## rutile nickel fluoride in P42/mnm, +1.6% biaxial strain in the (001) plane
PBEsol+U results
volume: 11 Å³/atom
measured: unstrained NiF2 (P42/mnm): volume 11.11 Å³/atom (diffraction)

## Hf3NbFe8 in P3m1, spins ferromagnetic
GGA-PBE results
volume: 14 Å³/atom

## rhombohedral Sb in R-3m, at 1.5 GPa
GGA-PBEsol results
volume: 29 Å³/atom
measured: Sb (R-3m) at ambient pressure: volume 29.99 Å³/atom (78 K, diffraction)

## Ba2ZrTiO6 in Fm-3m
optB88-vdW results
volume: 14 Å³/atom

## Zr3CN2 in P-3m1, -1% biaxial strain in the (0001) plane
GGA-PBEsol results
volume: 12 Å³/atom

## CoRh4Al5 in P4/m, at 20 GPa
GGA-PBE results
volume: 12 Å³/atom

## Ruddlesden-Popper Sr2MoO4
PET-OMAD-S (machine-learned potential) results
volume: 14 Å³/atom

## cubic PbZrO3 in Pm-3m
CHGNet 0.3.0 (machine-learned potential) results
volume: 15 Å³/atom
measured: PbZrO3 (Pbam): volume 14.25 Å³/atom (300 K, diffraction)

## Sc2InAl2N5 in C2/c
GGA-PBEsol results
volume: 10 Å³/atom

## HfTiV2O8 in C222, -1% biaxial strain in the (010) plane
CHGNet 0.3.0 (machine-learned potential) results
volume: 12 Å³/atom

## B2NP in R3m, +2% biaxial strain in the (0001) plane
GGA-PBE results
volume: 9 Å³/atom

## cubic double perovskite Ba2AgO6I, at 6 GPa
GGA-PBEsol results
volume: 14 Å³/atom

## K2SrSnCl6 in P4/mmm
GGA-PBE results
volume: 36 Å³/atom

## nickel trialuminide (NiAl3) in R-3m, -0.75% biaxial strain in the (0001) plane
EAM (force field) results
volume: 14 Å³/atom

## zinc telluride (ZnTe)
Stillinger-Weber (force field) results
volume: 28 Å³/atom
measured: volume 28.08 Å³/atom (diffraction)

## clinopyroxene NaTiSi2O6, +1.5% uniaxial strain along [100]
MACE-MPA-0 (machine-learned potential) results
volume: 11 Å³/atom
measured: unstrained NaTiSi2O6 (C2/c): volume 10.95 Å³/atom (298 K, diffraction)

## Hf2Si3Ge5 in I-4m2
rev-vdW-DF2 results
volume: 25 Å³/atom

## Mg2Zn2S3Se in P1, P1 order with 50% unlike pairs
GGA-PBE results
remark: doubtful: it relaxed to a cell whose proportions differ from the given one's by over 8%
volume: 22 Å³/atom

## Zn2CdHgTe4 in P-42m
GGA-PBE results
volume: 33 Å³/atom

## In3AlP2As2 in C2
GGA-PBEsol results
volume: 25 Å³/atom

## Cr4OS3Br4 in Pmm2
rev-vdW-DF2 results
volume: 21 Å³/atom

## zinc-blende boron antimonide
r²SCAN results
volume: 18 Å³/atom

## Cd2SbI in P-6m2, at 0.5 GPa
GGA-PBEsol results
volume: 29 Å³/atom

## alpha-cristobalite SiO2 in P41212
non-SCC DFTB (tight binding) results
volume: 14 Å³/atom
measured: volume 14.11 Å³/atom (10 K, diffraction)

## fcc cobalt
GGA-PBEsol results
volume: 10 Å³/atom
measured: volume 11.17 Å³/atom (diffraction)

## HfSi3N4 in P4/mmm
SevenNet-l3i5 (machine-learned potential) results
remark: doubtful: it relaxed to a cell whose proportions differ from the given one's by over 8%
volume: 11 Å³/atom

## rock-salt cadmium telluride in Fm-3m, -0.75% uniaxial strain along [110]
PET-OMat-S (machine-learned potential) results
volume: 29 Å³/atom
measured: unstrained CdTe (F-43m): volume 34.01 Å³/atom (diffraction)

## MnVC2 in P-6m2, -1% uniaxial strain along [0001]
MACE-MPA-0 (machine-learned potential) results
volume: 9 Å³/atom

## 2H-SiC in P63mc, -1.5% biaxial strain in the (10-10) plane
PBEsol+D3(BJ) results
volume: 10 Å³/atom
measured: unstrained SiC (P63mc): volume 10.34 Å³/atom (diffraction)

## BaSrZrTiO6 in F-43m
GGA-PBE results
volume: 14 Å³/atom

## GaAl4PAs4 in R3m, +2% biaxial strain in the (0001) plane
r²SCAN results
volume: 23 Å³/atom

## La2YAl3O9 in Cmmm, +1% biaxial strain in the (001) plane
GGA-PBE results
volume: 11 Å³/atom